Calculated properties

DFT-PBEsol run on BiFe₂AlO₆ (P4/mmm, no. 123) (remark: doubtful) finished: cell volume per atom = 10 Å³ per atom
hybrid DFT (HSE06) run on AgAuZnSiS₄ (I4̄, no. 82), -1% biaxial strain in the (001) plane finished: cell volume per atom = 21 Å³ per atom
PET-OMat-S (machine-learned potential) run on calcium ferrite-type CaAl₂O₄ (Pnma, no. 62), -1.5% biaxial strain in the (001) plane finished: cell volume per atom = 10 Å³ per atom [experiment: unstrained CaAl2O4 (P21/c): volume = 12.76 Å³/atom (diffraction)]
DFT-PBEsol run on tetragonal PTO (P4mm, no. 99) (remark: doubtful: it relaxed to a cell whose proportions differ from the given one's by over 8%) finished: cell volume per atom = 13 Å³ per atom [experiment: volume = 12.67 Å³/atom (158 K, diffraction)]
rev-vdW-DF2 run on Ta₃MoSe₈ (Imm2, no. 44), -1% uniaxial strain along [100] finished: cell volume per atom = 22 Å³ per atom
PET-OMat-S (machine-learned potential) run on FeGaAl (I4mm, no. 107), at 2 GPa finished: cell volume per atom = 13 Å³ per atom
GFN1-xTB (tight binding) run on In₃BP₄ (Imm2, no. 44) finished: cell volume per atom = 24 Å³ per atom
r²SCAN+D3(BJ) run on Rb2CdTiO4 (I-4) finished: cell volume per atom = 18 Å³ per atom
EAM (force field) run on D022 trinickel aluminide finished: cell volume per atom = 12 Å³ per atom
HSE06+D3 run on dicyanogen (Pbca, no. 61) finished: cell volume per atom = 17 Å³ per atom
HSE06+D3 run on C₄H₁₀N₄O₂ (P2₁/c, no. 14) finished: cell volume per atom = 8 Å³ per atom [experiment: volume = 8.16 Å³/atom (173 K, diffraction)]
DFT-PBEsol run on Ta₄Pt₅Pd (P4/mmm, no. 123), +1.5% uniaxial strain along [100] finished: cell volume per atom = 16 Å³ per atom